Calculated properties

DFT (PBEsol) gives Ru3Co5 in Cmmm, no. 65 a total magnetic moment per atom of 0.48 Bohr magnetons per atom.

TM predicts that YCr2AlO6 in R3, no. 146 (R3 ordering, 100% unlike pairs) has a total magnetic moment per atom of 0.60 Bohr magnetons per atom.

SCAN+rVV10 predicts that Co3Pt2Ni3 in R-3m, no. 166 has a total magnetic moment per atom of 1.11 Bohr magnetons per atom.

PBEsol+SOC predicts that titanium tritelluride in P4/mmm, no. 123 (ε_biax = -2% in the (110) plane) has a total magnetic moment per atom of 0.51 Bohr magnetons per atom.

r2SCAN meta-GGA predicts that cobalt in Pm-3n, no. 223 has a total magnetic moment per atom of 1.86 Bohr magnetons per atom. Experimentally, Co (P63/mmc) has a saturation moment per atom of 1.72 μB (bulk).

HLE17 predicts that cubic perovskite strontium ferrate(IV) in Pm-3m, no. 221 (ε_biax = -1% in the (001) plane) has a total magnetic moment per atom of 0.80 Bohr magnetons per atom. Experimentally, unstrained SrFeO3 (Pm-3m) has a saturation moment per atom of 0.7 μB (in a saturating field, 4 K, pulsed-field magnetization along [111]).

HSE06 hybrid DFT predicts that MnRu2Al3 in P4/mmm (on the lattice of MnFe2Al3) (remark: doubtful: a control may not isolate what it is meant to, or may not be quite as described) has a total magnetic moment per atom of 0.59 Bohr magnetons per atom.

r2SCAN meta-GGA predicts that EuGaPb in P63/mmc has a total magnetic moment per atom of 2.33 Bohr magnetons per atom.

DFT (PBEsol) gives FePtNi2 in P4/mmm, no. 123 a total magnetic moment per atom of 1.16 Bohr magnetons per atom.

SOGGA11 predicts that Co3Cu2Ni in C2/m, no. 12 (at the lattice parameters of Co3Cu2Al) has a total magnetic moment per atom of 0.88 Bohr magnetons per atom.

rev-vdW-DF2 gives Mo2VSe2Te4 in P3m1, no. 156 (+2% equibiaxial strain in (0001), other strain components zero) a total magnetic moment per atom of 0.11 Bohr magnetons per atom.

r2SCAN meta-GGA predicts that Pd2MnGa in Fm-3m, no. 225 (under 5 GPa) has a total magnetic moment per atom of 1.09 Bohr magnetons per atom.

DFT-LDA gives L10 NiFe a total magnetic moment per atom of 1.56 Bohr magnetons per atom. Measurements on Fe0.5Ni0.5 (alloy, Fm-3m) find a saturation moment per atom of 1.56 μB (single crystal, 300 K, disordered, volume magnetization).

r2SCAN meta-GGA gives Heusler MnPd2In a total magnetic moment per atom of 1.11 Bohr magnetons per atom.

r2SCAN meta-GGA predicts that Co4PdPt3 in Cm, no. 8 (+0.75% shear, axes [100] and [010]) has a total magnetic moment per atom of 1.22 Bohr magnetons per atom.

DFT (PBE) gives Zr2Mn3Sb4 in P2/m a total magnetic moment per atom of 0.88 Bohr magnetons per atom.

MGGAC predicts that Fe4IrAl5 in P4/mmm, no. 123 (ε_biax = +0.8% in the (001) plane) has a total magnetic moment per atom of 0.77 Bohr magnetons per atom.

vdW-DF-cx predicts that TiWMoCo in Imm2 (on the lattice of TiNbMoCo) has a total magnetic moment per atom of 0.30 Bohr magnetons per atom.

WC gives CrBO4 in I-4 a total magnetic moment per atom of 0.17 Bohr magnetons per atom.

DFT (PBEsol) predicts that Co3Ni3Sn2 in R3m, no. 160 has a total magnetic moment per atom of 0.49 Bohr magnetons per atom.

DFT (PBEsol) gives Rh5Co in P-3m1 a total magnetic moment per atom of 0.31 Bohr magnetons per atom.

DFT (PBEsol) gives UCo2Si2 in Fmmm a total magnetic moment per atom of 0.00 Bohr magnetons per atom.

DFT (PBEsol) gives V3SnO8 in P2, no. 3 (+2.25% equibiaxial strain in (100), other strain components zero) a total magnetic moment per atom of 0.25 Bohr magnetons per atom.

DFT (PBEsol) gives Ti2Cu3 in Cmcm, no. 63 (+3% shear, axes [001] and [100]) a total magnetic moment per atom of 0.19 Bohr magnetons per atom.

WC predicts that cupric hexafluorosilicate in P-1, no. 2 has a total magnetic moment per atom of 0.12 Bohr magnetons per atom.

r²SCAN+SOC gives LiYbRhSb in F-43m, no. 216 (remark: 4f moments left out) a total magnetic moment per atom of 0.01 Bohr magnetons per atom.

DFT (PBEsol) gives Mg2GdAg in I4/mmm (at 3 GPa) a total magnetic moment per atom of 0.00 Bohr magnetons per atom.

DFT-LDA gives Mn2ClI5 in Amm2, no. 38 a total magnetic moment per atom of 0.99 Bohr magnetons per atom.

DFT-LDA predicts that UCoGa in P-62m (+0.8% biaxial strain in the (0001) plane) has a total magnetic moment per atom of 0.27 Bohr magnetons per atom. When unstrained UCoGa (P-62m) is measured, the saturation moment per atom is 0.2167 μB (spontaneous magnetization).

HSE06 hybrid DFT predicts that Sc3CrN4 in P2/c, no. 13 (remark: not the ground state) has a total magnetic moment per atom of 0.38 Bohr magnetons per atom.

BLYP predicts that K2CoTe2 in Ibam, no. 72 (alternating spin-up and spin-down (010) planes) has a total magnetic moment per atom of 0.00 Bohr magnetons per atom.

AM05 gives Cr3WTi2C6 in C2/m, no. 12 a total magnetic moment per atom of 0.32 Bohr magnetons per atom.